Computed values

thorium thallium gold selenide ThTlAuSe3 [Cmcm] | MACE-MPA-0 (machine-learned potential) (remark: without LO-TO splitting) | highest-frequency Γ mode without LO–TO splitting: 177 cm-1
barium tantalum tin oxide Ba2TaSnO6 [P4/mmm] | SevenNet-l3i5 (machine-learned potential) (remark: without LO-TO splitting) | highest-frequency Γ mode without LO–TO splitting: 520 cm-1
tetragonal caesium superoxide, ε_biax = +2.4% in the (001) plane | PET-OMat-S (machine-learned potential) (remark: without LO-TO splitting) | highest-frequency Γ mode without LO–TO splitting: 1157 cm-1 [experiment: unstrained CsO2 (I4/mmm): highest zone-centre phonon 1136 cm⁻¹ (single crystal, Raman)]
Ca-Cr-Rh compound CaCrRh2 [P4/mmm] | DFT (PBEsol) (remark: without LO-TO splitting) | highest-frequency Γ mode without LO–TO splitting: 272 cm-1
Nb6WSi [Pm-3] | DFT (PBEsol) (remark: without LO-TO splitting) | highest-frequency Γ mode without LO–TO splitting: 267 cm-1
iron disulphide (FeS2) [Pnnm], with the lattice vectors of FeSe2 | r2SCAN meta-GGA (remark: without LO-TO splitting) | highest-frequency Γ mode without LO–TO splitting: 330 cm-1 [experiment: unstrained FeS2 (pyrite, cubic, Pa-3): highest zone-centre phonon 430 cm⁻¹ (single crystal, 300 K, micro-Raman)]
dicadmium stannate (Cd2SnO4) [Fddd] | SG4 (remark: without LO-TO splitting) | highest-frequency Γ mode without LO–TO splitting: 656 cm-1
Sc-Ag-Mg-Al compound Sc4Ag2MgAl [R-3m] | PET-OMat-S (machine-learned potential) (remark: without LO-TO splitting) | highest-frequency Γ mode without LO–TO splitting: 271 cm-1